Calculated properties

At the DFT-PBE level, beta-Li2TiO3 [C2/c] (remark: doubtful) shows a hole effective mass (harmonic mean over directions) of 1.596 m_e. At the DFT-PBEsol level, monoclinic SiZr2TiO8 [C2/m, monoclinic] shows a hole effective mass (harmonic mean over directions) of 1.985 m_e. According to TPSS, trigonal B2NP [P3m1, trigonal] has a hole effective mass (harmonic mean over directions) of 0.342 m_e. According to DFT-PBE, Li2TaNbO6 [R-3] has a hole effective mass (harmonic mean over directions) of 1.852 m_e. At the DFT-PBE level, rhombohedral YSc2InN4 [R3m, rhombohedral] (under biaxial strain of +1.5% in the (0001) plane) (remark: doubtful) shows a hole effective mass (harmonic mean over directions) of 0.567 m_e. According to DFT-PBEsol, cubic PbS [Fm-3m, cubic] (cell parameters taken from BaS) has a hole effective mass (harmonic mean over directions) of 0.254 m_e. As measured, unstrained PbS (halite, Fm-3m) has a hole mass of 0.1 m_e (density-of-states). At the DFT-PBE level, cubic Cs2PtBr6 [Fm-3m, cubic] (remark: doubtful) shows a hole effective mass (harmonic mean over directions) of 1.634 m_e. According to DFT-PBE, orthorhombic ordered Ta1.5Nb0.5O5 [Amm2, orthorhombic] (+1.5% axial strain in the [100] direction) (remark: doubtful) has a hole effective mass (harmonic mean over directions) of 7.134 m_e. According to PBE+D3(BJ), 2H-WSe2 (-3% equibiaxial strain in (0001), other strain components zero) (remark: doubtful) has a hole effective mass (harmonic mean over directions) of 0.537 m_e. Experiment gives WSe2 (2H (Bernal-stacked) bilayer, P63/mmc) a hole mass of 0.38 m_e (few layers, 2 layers, scanning SET compressibility). According to DFT-PBE, orthorhombic ordered Hf0.25Zr0.75O2 [Amm2, orthorhombic] (uniaxially strained by +1.5% along [100], zero transverse strain) (remark: doubtful) has a hole effective mass (harmonic mean over directions) of 1.480 m_e. According to DFT-PBEsol, rhombohedral NaLiTa2O6 [R3, rhombohedral] has a hole effective mass (harmonic mean over directions) of 2.304 m_e. At the DFT-PBE level, trigonal ZnS [P3m1, trigonal] (under biaxial strain of +2.4% in the (0001) plane) shows a hole effective mass (harmonic mean over directions) of 0.395 m_e, an E_strain of 9.598 meV per atom and an avg. in-plane stress (+ = tension) of 3.231 GPa. Experimentally, unstrained ZnS (wurtzite, P63mc) has a hole mass of 0.6 m_e. According to DFT (r2SCAN), orthorhombic CsAuAgCl3 [Ama2, orthorhombic] (remark: doubtful) has a hole effective mass (harmonic mean over directions) of 2.866 m_e. According to LAK, tetragonal Cd4CCl4 [I4/mmm, tetragonal] has a hole effective mass (harmonic mean over directions) of 1.611 m_e. According to GFN1-xTB (tight binding), orthorhombic ordered W0.75Mo0.25S2 [Imm2, orthorhombic] has a hole effective mass (harmonic mean over directions) of 1.014 m_e. According to DFT-PBE, monoclinic Al3As2PO12 [C2, monoclinic] (+1.6% axial strain in the [001] direction) (remark: doubtful) has a hole effective mass (harmonic mean over directions) of 7.536 m_e.